Calculated properties

Within PBEsol, AgIr3 in No. 221 is found to have a volumetric mass density of 19.44 g cm⁻³, a mean nearest-neighbour distance of 2.745 angstrom, a lattice parameter along the a axis of 3.882 angstrom, an average bond length from Ir to its 12 closest atoms of 2.745 angstrom and an average bond length from Ag to its 12 closest atoms of 2.745 angstrom.

Within r2SCAN, In4Ga2AsP5 in Cm is found to have a volumetric mass density of 4.736 g cm⁻³, a mean nearest-neighbour distance of 2.435 angstrom, a lattice parameter along the a axis of 7.097 angstrom, a lattice constant b of 12.25 angstrom, a unit-cell parameter c of 7.097 angstrom and a cell angle beta (conventional cell) of 109.7 deg.

As measured, CdIn2O4 (Fd-3m) has a density of 6.92 g/cm³ (spinel, powder) and a = 9.115 Å (spinel). spinel CdIn2O4 in Fd-3m was studied in PBEsol, where its volumetric mass density equals 6.907 g cm⁻³, its mean nearest-neighbour distance equals 2.191 angstrom, its lattice parameter along the a axis equals 9.209 angstrom and its average bond length from Cd to its 4 closest atoms equals 2.200 angstrom.

Within PBE, Ge3Ni2Pt4 in No. 38 is found to have a volumetric mass density of 13.81 g cm⁻³, a mean nearest-neighbour distance of 2.475 angstrom, a lattice parameter along the a axis of 3.366 angstrom, a lattice constant b of 11.79 angstrom, a unit-cell parameter c of 6.763 angstrom and an average bond length from Ni to its 11 closest atoms of 2.764 angstrom.

Within PBEsol, BrCl3Li4 in No. 221 is found to have a volumetric mass density of 2.587 g cm⁻³, a mean nearest-neighbour distance of 2.580 angstrom, a lattice parameter along the a axis of 5.160 angstrom, an average bond length from Br to its 6 closest atoms of 2.580 angstrom and an average bond length from Cl to its 6 closest atoms of 2.580 angstrom.

Within LDA, GeN2OSi in No. 4 is found to have a volumetric mass density of 3.811 g cm⁻³, a mean nearest-neighbour distance of 1.685 angstrom, a lattice parameter along the a axis of 5.330 angstrom, a lattice constant b of 4.951 angstrom, a unit-cell parameter c of 5.347 angstrom and a cell angle beta (conventional cell) of 116.7 deg.

Within PBE, Br3ClLiNa3 in No. 160 is found to have a volumetric mass density of 2.288 g cm⁻³, a mean nearest-neighbour distance of 2.600 angstrom, a lattice parameter along the a axis of 9.017 angstrom, a unit-cell parameter c of 10.86 angstrom, an average bond length from Br to its 4 closest atoms of 2.785 angstrom and an average bond length from Cl to its 4 closest atoms of 2.650 angstrom.

L12 Fe3Ni in No. 221 was studied in PBEsol (remark: doubtful), where its volumetric mass density equals 8.634 g cm⁻³, its mean nearest-neighbour distance equals 2.487 angstrom, its lattice parameter along the a axis equals 3.517 angstrom, its average bond length from Fe to its 12 closest atoms equals 2.487 angstrom and its average bond length from Ni to its 12 closest atoms equals 2.487 angstrom.

CGe5Si5Sn in No. 8 was studied in PBEsol, where its volumetric mass density equals 4.330 g cm⁻³, its mean nearest-neighbour distance equals 2.254 angstrom, its lattice parameter along the a axis equals 12.71 angstrom, its lattice constant b equals 3.869 angstrom, its unit-cell parameter c equals 10.93 angstrom and its cell angle beta (conventional cell) equals 115.2 deg.

Within PBE, As2GaIn3P2 in No. 42 is found to have a volumetric mass density of 4.919 g cm⁻³, a mean nearest-neighbour distance of 2.503 angstrom, a lattice parameter along the a axis of 8.410 angstrom, a lattice constant b of 8.440 angstrom, a unit-cell parameter c of 11.91 angstrom and an average bond length from In to its 4 closest atoms of 2.624 angstrom.

SnSiO4 in I41md was studied in PBEsol, where its volumetric mass density equals 5.811 g cm⁻³, its mean nearest-neighbour distance equals 1.813 angstrom, its lattice parameter along the a axis equals 6.381 angstrom, its unit-cell parameter c equals 5.917 angstrom and its average bond length from Si to its 6 closest atoms equals 1.843 angstrom.

Cs2Hg2S3Sb2Se3 in No. 8 was studied in LDA, where its volumetric mass density equals 5.979 g cm⁻³, its mean nearest-neighbour distance equals 2.718 angstrom, its lattice parameter along the a axis equals 15.20 angstrom, its lattice constant b equals 4.137 angstrom, its unit-cell parameter c equals 10.98 angstrom and its cell angle beta (conventional cell) equals 90.87 deg.

Al4N5Y in No. 12 was studied in PBEsol, where its volumetric mass density equals 4.583 g cm⁻³, its mean nearest-neighbour distance equals 2.009 angstrom, its lattice parameter along the a axis equals 9.862 angstrom, its lattice constant b equals 2.982 angstrom, its unit-cell parameter c equals 7.473 angstrom and its cell angle beta (conventional cell) equals 118.4 deg.

Co4Fe4Mn3Si4V in No. 215 was studied in PBE, where its volumetric mass density equals 7.389 g cm⁻³, its mean nearest-neighbour distance equals 2.414 angstrom, its lattice parameter along the a axis equals 5.614 angstrom, its average bond length from V to its 8 closest atoms equals 2.417 angstrom and its average bond length from Mn to its 8 closest atoms equals 2.435 angstrom.

CuCd2ScS4 in I-42m was studied in PBEsol, where its volumetric mass density equals 4.274 g cm⁻³, its mean nearest-neighbour distance equals 2.370 angstrom, its lattice parameter along the a axis equals 5.619 angstrom, its unit-cell parameter c equals 11.36 angstrom and its average bond length from Cd to its 4 closest atoms equals 2.520 angstrom.

Within PBE, CN2Nb3 in No. 38 is found to have a volumetric mass density of 7.489 g cm⁻³, a mean nearest-neighbour distance of 2.098 angstrom, a lattice parameter along the a axis of 2.928 angstrom, a lattice constant b of 9.229 angstrom, a unit-cell parameter c of 5.230 angstrom and an average bond length from Nb to its 3 closest atoms of 2.145 angstrom.

GeMg3O8SiZn in No. 156 was studied in PBEsol, where its volumetric mass density equals 4.053 g cm⁻³, its mean nearest-neighbour distance equals 1.807 angstrom, its lattice parameter along the a axis equals 5.966 angstrom, its unit-cell parameter c equals 4.878 angstrom and its average bond length from Si to its 4 closest atoms equals 1.658 angstrom.

Mg8S3Se4Te in No. 166 was studied in PBEsol, where its volumetric mass density equals 3.836 g cm⁻³, its mean nearest-neighbour distance equals 2.681 angstrom, its lattice parameter along the a axis equals 7.660 angstrom, its unit-cell parameter c equals 18.76 angstrom, its average bond length from S to its 6 closest atoms equals 2.672 angstrom and its average bond length from Te to its 6 closest atoms equals 2.769 angstrom.

Within PBE, HfGeSn2O8 in Immm is found to have a volumetric mass density of 7.127 g cm⁻³, a mean nearest-neighbour distance of 1.996 angstrom, a lattice parameter along the a axis of 6.326 angstrom, a lattice constant b of 6.717 angstrom, a unit-cell parameter c of 6.761 angstrom and an average bond length from Hf to its 6 closest atoms of 2.084 angstrom.

Experimentally, O7Si2Y2 (C2/m) has a density of 4.05 g/cm³ (keiviite, monoclinic, thortveitite group) and a = 6.873, b = 8.97, c = 4.718 Å (298 K, on the paper's own axes). beta-O7Si2Y2 was studied in PBE, where its volumetric mass density equals 3.919 g cm⁻³, its mean nearest-neighbour distance equals 1.755 angstrom, its lattice parameter along the a axis equals 6.917 angstrom, its lattice constant b equals 9.065 angstrom, its unit-cell parameter c equals 4.780 angstrom and its cell angle beta (conventional cell) equals 102.0 deg.

Mo3WO8 in P-6m2 was studied in PBE+D3(BJ), where its volumetric mass density equals 7.247 g cm⁻³, its mean nearest-neighbour distance equals 2.039 angstrom, its lattice parameter along the a axis equals 2.819 angstrom, its unit-cell parameter c equals 19.97 angstrom, its average bond length from W to its 6 closest atoms equals 2.048 angstrom and its average bond length from Mo to its 6 closest atoms equals 2.037 angstrom.

Within PBE, Cs2CdF4 in I4/mmm is found to have a volumetric mass density of 4.825 g cm⁻³, a mean nearest-neighbour distance of 2.479 angstrom, a lattice parameter along the a axis of 4.583 angstrom, a unit-cell parameter c of 14.88 angstrom and a mean nearest-neighbour distance of F of 2.269 angstrom.

Within PBEsol, HfO8TiZr2 in No. 21 is found to have a volumetric mass density of 5.546 g cm⁻³, a mean nearest-neighbour distance of 2.004 angstrom, a lattice parameter along the a axis of 5.558 angstrom, a lattice constant b of 10.39 angstrom, a unit-cell parameter c of 5.565 angstrom and an average bond length from Hf to its 6 closest atoms of 2.075 angstrom.

Within PBE, Ge3Si in No. 156 is found to have a volumetric mass density of 4.447 g cm⁻³, a mean nearest-neighbour distance of 2.451 angstrom, a lattice parameter along the a axis of 4.006 angstrom, a unit-cell parameter c of 6.608 angstrom, an average bond length from Si to its 4 closest atoms of 2.446 angstrom and an average bond length from Ge to its 4 closest atoms of 2.467 angstrom.